[PBE] TlCo3N in No. 221: net magnetic moment = 0.59 μB/atom
[PBE+D4] AlGa in No. 166 (remark: doubtful: the k-mesh, or the interpolation on it, may be too coarse; without LO-TO splitting): highest zone-center phonon frequency = 276 cm-1
[PBE] NbLuO4 in No. 65: mean electron effective mass = 0.82 m_e
[PBEsol] ZrS2 in No. 14 (remark: without LO-TO splitting): highest zone-center phonon frequency = 395 cm-1; vs experiment: ZrS2 (P-3m1): highest zone-centre phonon = 335 cm⁻¹ (Raman at room temperature)
[PBE] Ba2ZrTiO6 in P4mm, -2.4% biaxial strain in the (001) plane (remark: doubtful): hole mass (harmonic mean over directions) = 1.354 m_e
[PBE] 4H-Cu in No. 194, under uniaxial strain of +1.5% in the [11-20] direction, other dimensions fixed (remark: doubtful: it includes the strain energy of another functional's geometry): energy relative to the unstrained cell = -16.66 meV/atom
[TASK] SnSi2Ge3 in No. 44, (001) in-plane biaxial strain of -2.4%: computed band gap = 0.60 eV
[PBE+D3(BJ)] Ge2CO2 in No. 119: bulk modulus = 65 GPa
[HSE06@PBE] HfSiC2 in No. 186, at 10 GPa: computed smallest direct gap = 1.727 eV
[PBE] monoclinic Ag2Te, (010) in-plane biaxial strain of +1.6%: volume = 23.8 Å³/atom; vs experiment: unstrained Ag2Te (P21/c): volume = 22.56 Å³/atom (297 K, diffraction)
[PBEsol] CuY2O4 in No. 139, at the lattice parameters of Gd2CuO4: density of states within about 0.2 eV of the Fermi level = 0.099 states/eV per atom
[PBEsol] Ni5Pt2 in No. 166, FM state: formation energy = 0.03 eV/atom
[PBEsol] MgSiAs2 in Pna21, on the lattice of MgSiP2: mean distance to the nearest neighbour = 2.336 Å, mean distance from the As site to its 4 nearest neighbours = 2.398 Å
[LDA] Ge8S3Se4Te in No. 6, shear strain of +4.5% between the [001] and [010] directions: computed band gap = 0.65 eV
[LDA] Ni3Fe in Fm-3m: net magnetic moment = 1.09 μB/atom; vs experiment: Ni3Fe (Cu3Au type, Pm-3m): saturation moment per atom = 1.2 μB (ordered, approximate)
[SevenNet-l3i5 (machine-learned potential)] VRuO4 in No. 65 (remark: without LO-TO splitting): highest zone-center phonon frequency = 558 cm-1
[PBE+D3(BJ)] NbPI in P-6m2: density of states within about 0.4 eV of the Fermi level = 0.573 states/eV per atom
[HSE06] ScAlO3 in No. 156: computed band gap = 5.25 eV
[PBEsol] Zn5S3Se2 in No. 160, shear strain of +4.5% between the [0001] and [1-100] directions: mean electron effective mass = 0.14 m_e
[LAK] InCd in No. 187 (remark: doubtful: it includes the strain energy of another functional's geometry): formation energy = 0.05 eV/atom
[PBE] Sn4CuPd3 in No. 164, at the lattice parameters of Au3CuSn4: mean distance to the nearest neighbour = 2.778 Å, mean distance from the Pd site to its 8 nearest neighbours = 2.843 Å
[PBE] spinel Ti2LiO4, (001) in-plane biaxial strain of +1.5%: density of states within about 0.4 eV of the Fermi level = 0.340 states/eV per atom
[PBEsol] Co3PtSi4 in No. 38, +1.5% equibiaxial strain in (010), other strain components zero: density of states within about 0.2 eV of the Fermi level = 0.591 states/eV per atom, spin polarisation near the Fermi level = -27.05 %, largest spin moment on one atom = 0.455 μB, mean in-plane stress, positive in tension = 6.905 GPa
[PBE] AlGaAsSb in No. 160, (0001) in-plane biaxial strain of +1%: lowest optical phonon at the zone centre (negative if imaginary) = 56.27 cm⁻¹
[HSEsol] Sb2Ge2S5, sheet: ionization energy = 5.89 eV
[PBEsol] SnBaTe2 in No. 166 (remark: without LO-TO splitting): highest zone-center phonon frequency = 117 cm-1
[PBE] CoNi2WO6 in R3, at 2 GPa: volume = 10.3 Å³/atom
[r²SCAN] AlRbPBr in No. 9, (100) in-plane biaxial strain of +1% (remark: doubtful): hole mass (harmonic mean over directions) = 2.290 m_e
[PBEsol] HfTaTi2Si4 in Pmmm: formation energy = -0.51 eV/atom
[WC] CuNiHf2 in No. 38: volume = 16.0 Å³/atom
[r²SCAN] Co3CrNb2 in No. 194: volume = 12.7 Å³/atom
[PBE] Al2NiRu in No. 123, (001) in-plane biaxial strain of +3% (remark: without LO-TO splitting): highest zone-center phonon frequency = 387 cm-1